First-principles data

Calculations on CH7P7O4 (No. 7) with rVV10 yield an average volume per atom of 14.7 Å3/atom.
Calculations on Li2SnTe3 (No. 44) with MS2 yield an average volume per atom of 32.2 Å3/atom.
Calculations on Ga2Al4As5P (No. 156) with HSE06 yield an average volume per atom of 22.4 Å3/atom.
With r²SCAN, we obtain for K2MnS2 (No. 72) an average volume per atom of 27.3 Å3/atom. When K2MnS2 (Ibam) is measured, the volume is 27.06 Å³/atom (diffraction).
Calculations on TiSiO4 (No. 88) with PBEsol yield a calculated minimum direct band gap of 2.550 eV.
Calculations on ordered CsCaAs0.25P0.25Sb0.5 (No. 39) (at p = 4.5 GPa) with r²SCAN yield an average volume per atom of 34.2 Å3/atom.
With Stillinger-Weber (force field), we obtain for Cd5Hg2S7 (No. 160) an average volume per atom of 24.9 Å3/atom.
Calculations on C16Cl8N2 (No. 2) with HSE06+D3(BJ) yield an enthalpy of formation of 0.13 eV atom⁻¹.
Calculations on Sc4O3 (No. 139) (in the unit cell of Y4O3) with revTPSS yield a DOS within ~0.2 eV of EF of 0.800 states/eV per atom.
Calculations on Tl2TeO4 (I4/mmm) with r²SCAN yield a CBM effective mass of 0.81 mₑ.
Calculations on purple plague (AuAl2) (Fm-3m) (+4.5% shear strain between [001] and [110]) with LDA yield a DOS within ~0.2 eV of EF of 0.306 states/eV per atom and an avg. Fermi velocity vF of 10.47 10⁵ m/s.
Calculations on Pt2RhAl3 (No. 123) with PET-OMAD-S (machine-learned potential) yield an average volume per atom of 13.9 Å3/atom.
Calculations on MgZr3N (No. 221) with PBEsol yield a Poisson's ratio (Voigt–Reuss–Hill average) of 0.271, a speed of sound (longitudinal, polycrystalline) of 6.380 km s⁻¹, a transverse wave speed cT in a polycrystalline solid of 3.579 km s⁻¹ and an elastic-constant Debye temperature TD of 452.4 K.
With r²SCAN, we obtain for FeSb2O6 (No. 163) a net magnetization of 0.47 μB/atom.
Calculations on Pb3HgS4 (No. 123) with PET-OMAD-S (machine-learned potential) yield an average volume per atom of 24.4 Å3/atom.
With MACE-MPA-0 (machine-learned potential), we obtain for Ca2GaNbO6 (No. 87) an average volume per atom of 12.0 Å3/atom.
Calculations on Pt2Ga (No. 194) with optB88-vdW (remark: doubtful: it includes the strain energy of another functional's geometry) yield an enthalpy of formation of -0.42 eV atom⁻¹.
Calculations on Pd3Co2In2 (No. 12) ((100)-plane biaxial strain: -3%) with PET-OMat-S (machine-learned potential) yield an average volume per atom of 15.3 Å3/atom.
Calculations on ordered YZrSe1.5S1.5 (No. 6) with r2SCAN+SOC yield an average volume per atom of 25.7 Å3/atom.
Calculations on BNH5Br (No. 36) with r2SCAN+rVV10 (remark: doubtful) yield a hole effective mass (harmonic mean over directions) of 1.481 mₑ.
With SCAN, we obtain for Ba2SrZr3O9 (Pm) (on the lattice of Ba2SrTi3O9) a CBM effective mass of 0.61 mₑ.
With PBEsol, we obtain for ordered Fr4Zr0.5Ti0.5Te4 (No. 38) (remark: doubtful) a hole effective mass (harmonic mean over directions) of 1.375 mₑ.
Calculations on RbCo2O3 (No. 166) with PBE+U yield a calculated E_CBM − E_VBM over the mesh k-points only (may exceed the true Eg, taken as 0 if below 0.1 eV) of 0.24 eV.
With LDA, we obtain for In3BN2Sb2 (No. 6) (remark: doubtful: it includes the strain energy of another functional's geometry) an enthalpy of formation of -0.10 eV atom⁻¹.
With MACE-MPA-0 (machine-learned potential), we obtain for NiAg7 (No. 225) an average volume per atom of 17.2 Å3/atom.
With LDA, we obtain for YRh2P2 (P4/nmm) a DOS within ~0.2 eV of EF of 0.505 states/eV per atom.
Calculations on HfO2 (No. 31) (under +2.25% shear between [100] and [010]) with M06-2X yield a calculated E_gap of 8.52 eV. Measurements on unstrained HfO2 (monoclinic, P21/c) find a band gap of 5.7 eV.
Calculations on KFeSe3 (No. 166) with PBEsol yield a calculated density of 4.597 g/cm3, a mean distance to the closest neighbouring atom of 2.531 angstrom, a cell parameter a of 6.332 angstrom, a lattice constant c of 20.71 angstrom and an average of the 2 shortest interatomic distances from the Se site of 2.343 angstrom.
With r²SCAN, we obtain for VAu6Zn (P4/mmm) a net magnetization of 0.00 μB/atom.
With r2SCAN-L, we obtain for MgPdNiIn (No. 216) an enthalpy of formation of -0.39 eV atom⁻¹.
Calculations on ordered Mg0.5Zn0.5S0.75Te0.25 (No. 160) (in the unit cell of Mg2Cd2S3Te) with revM11 yield a calculated E_gap of 6.25 eV.
With optPBE-vdW, we obtain for MoBr4 (C2/m) (+1.6% uniaxial strain along [001], other dimensions held) a largest on-site spin moment of 0.758 μ_B.